Computed values

## Cd2SSe in P-4m2, #115
r²SCAN results
lattice constant a: 4.251 Å
lattice constant c: 11.98 Å
density: 5.152 g/cm³
mean distance to the nearest neighbour: 2.590 Å

## SrPdCuGe2 in I-4m2, #119
r²SCAN results
lattice constant a: 4.336 Å
lattice constant c: 10.22 Å
density: 6.962 g/cm³
mean distance to the nearest neighbour: 2.669 Å
shortest distance from Cu to its first shell of neighbours: 2.503 Å
longest distance from Cu to its first shell of neighbours: 2.503 Å

## Hf2Nb5 in R-3m, #166
r²SCAN results
lattice constant a: 4.736 Å
lattice constant c: 20.61 Å
density: 10.22 g/cm³
mean distance to the nearest neighbour: 2.883 Å

## CdBeSSe in Pmn2_1, #31, +1.6% biaxial strain in the (001) plane
r²SCAN results
lattice constant a: 3.914 Å
lattice constant b: 6.969 Å
lattice constant c: 6.249 Å
density: 4.529 g/cm³
mean distance to the nearest neighbour: 2.251 Å
shortest distance from Be to its first shell of neighbours: 2.090 Å

## SrSi2-type barium disilicide
r²SCAN results
lattice constant a: 6.736 Å
density: 4.205 g/cm³
mean distance to the nearest neighbour: 2.765 Å
mean distance from Ba to its 8 nearest neighbours: 3.400 Å
experiment: a = 6.715 Å; BaSi2 (orthorhombic BaSi2 type, Pnma): density 3.54 g/cm³

## MnPdNi2 in C2/m
r²SCAN results
lattice constant a: 5.224 Å
lattice constant b: 5.228 Å
lattice constant c: 3.653 Å
density: 9.278 g/cm³
mean distance to the nearest neighbour: 2.598 Å
mean distance from Pd to its 12 nearest neighbours: 2.603 Å

## CaRh3SnGe in P-6m2
r²SCAN results
lattice constant a: 5.756 Å
lattice constant c: 3.861 Å
density: 8.095 g/cm³
mean distance to the nearest neighbour: 2.653 Å
mean distance from Sn to its 6 nearest neighbours: 2.596 Å

## Cs5AgCl4 in I4/mmm, +0.8% uniaxial strain along [001]
HSE results
lattice constant a: 5.065 Å
lattice constant c: 36.18 Å
density: 3.271 g/cm³
mean distance to the nearest neighbour: 3.525 Å
shortest distance from Ag to its first shell of neighbours: 3.582 Å
longest distance from Ag to its first shell of neighbours: 3.812 Å